GaEuBS4 [#23] / r2SCAN+U, with Eu²⁺ and U = 5 eV / position of the lowest unoccupied 4f level (r2SCAN+U) 10.8 eV / position of the highest occupied 4f level (r2SCAN+U) 0.2 eV
ordered In0.5Al0.5Sb [#115] / HSE06 / theoretical direct gap Eg^dir 1.26 eV
ordered Mg0.25Zn0.75Se [#215] / r²SCAN / density 4.72 g/cc / energy above the convex hull of competing phases 14 meV per atom / cohesive energy Ec 3.02 eV/atom
MnSeS [Pmn21] / r²SCAN / V/N 20.5 Å³ per atom
V2ZnO6 [#5] / r2SCAN+U / density 2.21 g/cc / energy above the convex hull of competing phases 44 meV per atom
Ce3Si [#221] / r²SCAN / site magnetic moment (max.) 1.00 μ_B / μ_0M_s 0.42 T / magnitude of the spin polarisation P at the Fermi energy 25 % / energy gain of the FM state over the most stable alternative spin configuration 28 meV per magnetic atom
Mg4KP3 [#166] / r2SCAN+rVV10 / density 2.07 g/cc / energy above the convex hull of competing phases 27 meV per atom / cohesive energy Ec 3.14 eV/atom
PoO2 [#225] / r²SCAN / density 9.87 g/cc / cohesive energy Ec 3.63 eV/atom [observed: density 8.9 g/cm³]
RhCaBaH5 [#129] / r²SCAN / density 4.25 g/cc / energy above the convex hull of competing phases 15 meV per atom / cohesive energy Ec 3.30 eV/atom
TlOCl [#166] / r2SCAN+rVV10 / V/N 18.8 Å³ per atom
BaCuNbSe4 [C2] / r2SCAN+rVV10 / total magnetic moment per atom 0.00 μB per atom
WNaK2F6 [#225] / r²SCAN / V/N 15.3 Å³ per atom
quartz (SiO2) [#154] / PBE / formation energy -2.77 eV/atom [observed: formation enthalpy -910.9 kJ/mol, or -3.147 eV/atom (298 K, Kubaschewski thermochemical tables)]
M-type TaLuO4 [#15] / HSE06 / theoretical direct gap Eg^dir 5.91 eV / density 9.78 g/cc / energy above the convex hull of competing phases 8 meV per atom [observed: TaLuO4 (phase not stated): density 9.75 g/cm³]
CuMn2LiP2 [#115] / r²SCAN / theoretical direct gap Eg^dir 0.79 eV
LaCa2PTe2 [#164] / r2SCAN+rVV10 / V/N 30.5 Å³ per atom
SnYK [#129] / r²SCAN / total magnetic moment per atom 0.00 μB per atom
AgI-IV / r2SCAN+rVV10 / total magnetic moment per atom 0.00 μB per atom
Pt2DySi [#62] / PBE / V/N 17.7 Å³ per atom
CrB-type GaPr / r²SCAN / density 6.48 g/cc / energy above the convex hull of competing phases -19 meV per atom / D(EF) 0.81 per eV per atom
Ir2BaSb2 [#139] / r2SCAN+rVV10 / theoretical band-gap energy 0.00 eV
BeSm2SrO5 [#17] / DD-r2SCANH (remark: 4f levels left out) / offset of the lowest direct gap above the band gap computed with DD-r²SCANH 0.00 eV
NbOCl2 [#12] / PBE / V/N 24.1 Å³ per atom
LiCoNbO4 [Cmc21] / r2SCAN+U / formation energy -2.39 eV/atom